- Ir$_{2}$Si (space group Pnma): DFT (r2SCAN) formation energy -0.49 eV/atom
- Hg4Se3S5O28 (space group P1): HSE06+D3 formation energy -0.88 eV/atom
- Na$_{2}$MoO$_{4}$ (space group C2/c): DFT (r2SCAN) formation energy -2.21 eV/atom; vs measured: Na2MoO4 (Fd-3m): formation enthalpy -1468.1 kJ/mol (298 K)
- CdP$_{2}$O$_{6}$ (space group I-4): DFT (r2SCAN) formation energy -2.10 eV/atom
- Ni$_{4}$CdAs$_{2}$ (space group P4$_{2}$/mnm): DFT (r2SCAN) formation energy -0.12 eV/atom
- NbO$_{2}$F (space group P4/mmm): r2SCAN+rVV10 formation energy -2.96 eV/atom
- MoB (space group I4$_{1}$/amd): DFT (r2SCAN) formation energy -0.53 eV/atom; vs measured: formation enthalpy -103.9 kJ/mol (powder, 298 K)
- Ca$_{2}$LaNbO$_{6}$ (space group R3): DFT (r2SCAN) formation energy -3.37 eV/atom